- Ag2ZnSnSe2Te2 (C2, #5): PET-OMat-S (machine-learned potential) bulk modulus 41 GPa
- Heusler TiCo2Al (Fm-3m, #225): rVV10 elastic constant C12 132.9 GPa, elastic constant C44 120.6 GPa, largest spin moment on one atom 0.620 μB, Poisson's ratio (Hill average) 0.270, longitudinal speed of sound in a polycrystal 6.988 km/s, transverse speed of sound in a polycrystal 3.921 km/s; vs experiment: ordered moment = 0.35 μB (for Co)
- Ti3Cr2C2N3 (I4mm, #107), at 4 GPa: DFT (LDA) magnetic moment 0.27 μB per atom
- SrSnOSe2 (P2_12_12_1, #19): DFT-PBEsol hole mass (harmonic mean over directions) 0.555 m_e
- V6AlGa (Amm2, #38): DFT-PBEsol reflectance at 589 nm 55.97 %, refractive index at 589 nm 3.968, extinction coefficient at 589 nm 3.371, refractive index at 193 nm 1.499, extinction coefficient at 193 nm 2.063
- Hf2Cu2SnSiAs2 (P-4m2, #115): PET-OMat-S (machine-learned potential) volume 17.2 Å³ per atom
- BaPrAlO4 (Fmm2, #42): PBEsol+SOC largest spin moment on one atom 1.858 μB, largest orbital moment on one atom, in size 1.473 μB
- BaMgAg2As2O8 (P-3, #147), on the lattice of BaMgAg2V2O8: DFT-PBEsol electron effective mass 0.33 electron masses
- Ta3NbMo2 (I4/mmm, #139), +1% biaxial strain in the (001) plane: AM05 density of states within about 0.4 eV of the Fermi level 1.017 states/eV per atom
- C2ClNO (P-1, #2), at 0.5 GPa: N12-SX calculated smallest direct gap 5.062 eV
- AlBSb2 (R3m, #160), +0.75% biaxial strain in the (10-10) plane: DFT-PBEsol density of states within about 0.2 eV of the Fermi level 0.061 states/eV per atom, energy relative to the unstrained cell 1.232 meV/atom, mean in-plane stress, positive in tension 1.121 GPa
- Ta2PdNi3Al2 (P3m1, #156): PET-OMat-S (machine-learned potential) lowest optical phonon at the zone centre (negative if imaginary) 102.4 cm⁻¹
- MoV3S4Se4 (P3m1, #156): SCAN+rVV10 magnetic moment 0.24 μB per atom
- Mn5Ga (Cmmm, #65), -0.5% biaxial strain in the (001) plane: PBEsol+DMFT largest lasting moment of a d shell in the paramagnet 2.731 μB, largest instantaneous moment of a d shell 3.090 μB
- Ca3ZrTi2O9 (P-3m1, #164): DFT-r2SCAN hole mass (harmonic mean over directions) 1.327 m_e
- Ru3Co2Rh3 (Pmm2, #25), +4.5% shear strain between [010] and [001]: DFT-r2SCAN mean distance to the nearest neighbour 2.558 Å, shortest distance from Co to its first shell of neighbours 2.535 Å, longest distance from Co to its first shell of neighbours 2.701 Å
- Co4CuIn (F-43m, #216): DFT-r2SCAN magnetic moment 1.19 μB per atom
- Cu3AlGa2Te6 (Cm), Cm order with 33% unlike pairs: DFT-PBEsol volume 27.0 Å³ per atom
- PtCo3Ni (R3m, #160): PET-OMat-S (machine-learned potential) shear modulus (Hill average) 99.20 GPa, Young's modulus (Hill average) 256.4 GPa, elastic constant C11 382.7 GPa, elastic constant C12 145.7 GPa, elastic constant C13 108.8 GPa, elastic constant C33 363.7 GPa
- ScBr2I (C2/m, #12): MACE-MPA-0+D3(BJ) (machine-learned potential) lowest optical phonon at the zone centre (negative if imaginary) 34.59 cm⁻¹
- FeCoPt6Ni6 (Cm): DFT-PBEsol formation energy -0.01 eV per atom
- Ti2W3Ni (C2, #5): DFT-PBEsol formation energy 0.14 eV per atom
- Nb4WSe10 (R3m, #160): PET-OMAD-S (machine-learned potential) (remark: doubtful: it includes the strain energy of another functional's geometry) formation energy -0.82 eV per atom
- wurtzite gallium arsenide (P6_3mc, #186), +1.5% biaxial strain in the (11-20) plane: GFN1-xTB (tight binding) volume 24.6 Å³ per atom; vs experiment: unstrained GaAs (F-43m): volume = 22.59 Å³/atom (diffraction)